SOGGA run on Y3Zn2Al7 [No. 166], neutral aluminum antisite on the zinc site (Al_Zn), 48-atom supercell, elemental reference states (remark: doubtful: it includes the strain energy of another functional's geometry) finished: energy of formation = 0.39 eV
r2SCAN run on Ca2Pt3CuGa4 [No. 115], lanthanum dopant on a calcium site (La_Ca), substitution level 1/8 finished: mean density of states in a window of roughly ±0.4 eV centred on E_F = 0.464 states/eV per atom
r2SCAN run on BaMnP [No. 129], (100) surface, film thickness 5.7 Å finished: magnetic moment per atom = 0.66 Bohr magnetons per atom
r2SCAN run on ZrTi2N4 [Cmcm], C substituting for N (next to 2 Ti and 2 Zr), 1 in 24 finished: lattice parameter a = 2.985 Å, cell parameter along the b axis = 9.794 Å, c = 9.983 Å, average distance from the dopant site to its 4 nearest neighbors = 2.097 Å, change in cell volume per atom = 0.460 %
r²SCAN+SOC run on Zr2Ta3Si4 [No. 14], (010) surface, film thickness 6.8 Å (remark: doubtful: it includes the strain energy of another functional's geometry) finished: surface energy = 2.67 J/m²
r2SCAN run on K2MgCl2I2 [No. 139], tellurium dopant on a chlorine site (Te_Cl), substitution level 1/10 finished: substitution energy = 3.56 eV
vdW-DF-cx run on Rb2BaO2 [No. 12], fluorine dopant on an oxygen site (F_O), substitution level 1/14 (remark: doubtful) finished: net μ_spin per cell = 0.001 μ_B, maximum local spin moment = 0.000 μ_B
BLYP run on Sr2Sb2O2S3 [No. 12] (remark: doubtful: it includes the strain energy of another functional's geometry) finished: formation enthalpy = -1.56 eV/atom
SevenNet-0 (machine-learned potential) run on YSc2S3 [No. 164], (10-10) surface, film thickness 6.4 Å finished: surface energy = 0.95 J/m²
HSE06 run on TiPtAu [No. 129], (110) surface, film thickness 9.5 Å (remark: doubtful: it includes the strain energy of another functional's geometry) finished: surface energy = 1.61 J/m²
HSE06+D3(BJ) run on AsTe2 [No. 4], neutral tellurium vacancy (V_Te) (site 1 of 4), simulation box of 36 atoms finished: calculated largest energy gap near the Fermi level = 0.346 eV, calculated energy gap between occupied and unoccupied states = 0.346 eV
r2SCAN run on PtPdZn4 [C2/m], (100) surface, 8.1 Å film finished: mean nearest-neighbour distance = 2.616 Å, film thickness measured between the outermost atomic centers = 6.561 Å, shortest interatomic distance = 2.607 Å
HSE06 run on Li2Ba2ZrS5 [C2/m] finished: calculated largest energy gap near the Fermi level = 1.924 eV, calculated energy gap between occupied and unoccupied states = 1.924 eV
HSE06 run on Ru6CoAg [No. 123], nickel dopant on a cobalt site (Ni_Co), substitution level 1/4 finished: mean density of states in a window of roughly ±0.4 eV centred on E_F = 0.871 states/eV per atom
PBEsol run on SrSnO3 (strontium stannate) [No. 63], lead dopant on a tin site (Pb_Sn), substitution level 1/6 finished: calculated largest energy gap near the Fermi level = 1.919 eV, calculated energy gap between occupied and unoccupied states = 1.919 eV [lab value: undoped SrSnO3 (Pnma): band gap 3.88 eV (powder, optical absorption edge)]
r2SCAN run on HoVO4 [I41/a] finished: magnetic moment per atom = 0.67 Bohr magnetons per atom